Computed values

Formula, Space group, System, Theory, Result, measured
Ba₂CuInO₃S, P4/nmm, under +1.5% shear between [110] and [001], DFT-HSE06, absorption edge at α = 10 μm⁻¹ 3.652 eV; reflectance R at λ = 589 nm 16.47 %; n at 589 nm 2.361; 589 nm extinction coefficient 0.099; n at 193 nm 2.468; 193 nm extinction coefficient 0.782, -
CdGa₄Sb₄S, R3m, +0.8% uniaxial deformation along [112̄0], DFT-HSE06, volume per atom 28.4 Å^3/atom, -
Fe₃GaCd₂, P4/mmm, -, TASK, density of electronic states g(E) within roughly 0.2 eV on either side of the Fermi level 0.419 states/eV per atom; electron spin polarization in an energy window around EF -45.86 %; max. atomic spin moment ms 3.062 μ_B, -
Pb2Bi2Se5, P-3m1, -, r2SCAN+rVV10, D_calc 7.973 g/cm3; average nearest-neighbour interatomic distance 2.940 Å; lattice constant a 4.287 Å; c 32.12 Å; Se-site bond distance averaged over the first neighbor shell 3.024 Å, -
Mg₂Au₂Ga, Immm, +2% (010) biaxial strain, DFT-r2SCAN, volume per atom 19.2 Å^3/atom, -
CuNbO3, P21/c, -, DFT-HSE06, calculated smallest valence-to-conduction band gap at the same k-point 1.972 eV; median of the optical transition energies 6.010 eV, "CuNbO3 (C2/m): smallest direct gap 2.09 eV (powder, diffuse reflectance)"
Ag3Ni, P4/mmm, -, DFT-r2SCAN, density of electronic states g(E) within roughly 0.2 eV on either side of the Fermi level 0.559 states/eV per atom; average Fermi velocity 5.395 10⁵ m/s, -
In₂BiO₅, C2/c, -, MACE-MPA-0 (machine-learned potential), G_Hill 41.59 GPa; polycrystalline Young's modulus (Hill) 112.0 GPa; Poisson's ratio (Hill) 0.346; longitudinal wave velocity of the polycrystalline aggregate 4.906 km/s; vt (polycrystal) 2.379 km/s; Debye characteristic temperature from elastic data 325.3 K, -
NaZnBiSb, I4/mmm, -, r2SCAN-L, calculated E_gap 0.00 eV, -
Ga5NAs4, Imm2, -, PET-OMat-S (machine-learned potential), enthalpy of formation -0.24 eV/atom, -
Zr₂Al₃, Fdd2, -1% (001) biaxial strain, DFT-r2SCAN, volume per atom 18.3 Å^3/atom, -
ZnHg₆Te₇, R3m, -, PET-OMAD-S (machine-learned potential), elastic tensor component C44 10.03 GPa; Poisson's ratio (Hill) 0.367; longitudinal wave velocity of the polycrystalline aggregate 2.729 km/s; vt (polycrystal) 1.251 km/s; Debye characteristic temperature from elastic data 130.0 K, -
H₄MnAs₃NS₆, R3, +1.5% (0001) biaxial strain, DFT-PBEsol, volume per atom 17.2 Å^3/atom, "unstrained H4MnAs3NS6 (R3): volume 17.63 Å³/atom (93 K, diffraction)"
Ca4SbBr5, C2/m, "+3% uniaxial strain along [010], other dimensions held", DFT-HSE06, calculated smallest valence-to-conduction band gap at the same k-point 2.438 eV; strain energy 4.248 meV per atom; σ_uniaxial (tensile > 0) 1.284 GPa, -
Hf₃Co₃GeSi₂, P6̄, -, DFT-PBEsol, calculated E_gap 0.00 eV, -
VAu, P4/mmm, "under uniaxial strain of +3% in the [001] direction, other dimensions fixed", DFT-PBEsol, density of electronic states g(E) within roughly 0.2 eV on either side of the Fermi level 1.214 states/eV per atom; average Fermi velocity 3.480 10⁵ m/s; strain energy 10.15 meV per atom; σ_uniaxial (tensile > 0) 7.526 GPa, -
Y₂Cr₂C₃, C2/m, +1% (001) biaxial strain, DFT-r2SCAN, longest C bond length in the first coordination shell 1.966 Å; (001) out-of-plane strain -0.852 %, -
Be₃CdZn₃S₇, R3m, -, DFT-r2SCAN, lattice constant a 3.691 Å; c 64.43 Å; D_calc 3.670 g/cm3; average nearest-neighbour interatomic distance 2.210 Å, -
AgAlGeS₄, I4̄, +2% uniaxial deformation along [001], DFT-HSE06, calculated smallest valence-to-conduction band gap at the same k-point 3.421 eV; hole eff. mass (directional harmonic avg.) 1.364 m_0; median of the optical transition energies 6.903 eV, -
LaZnGa₂Al₄, P4/mmm, -, TM, volume per atom 18.8 Å^3/atom, -
CoGa₂O₆, Pnnm, nonmagnetic calculation, DFT-HSE06, calculated E_gap 0.00 eV, -
TaTiPt₂, P4/mmm, with the lattice vectors of TaTiRu₂, DFT (LDA), density of electronic states g(E) within roughly 0.2 eV on either side of the Fermi level 1.268 states/eV per atom; average Fermi velocity 4.325 10⁵ m/s, -
In₅AuAlN₇, R3m, with the lattice vectors of In₅GaAlN₇, DFT-r2SCAN, density of electronic states g(E) within roughly 0.4 eV on either side of the Fermi level 0.194 states/eV per atom, -
ScPtAgAl, F-43m, on the lattice of ScPtCuAl, HLE17, calculated E_gap 0.00 eV, -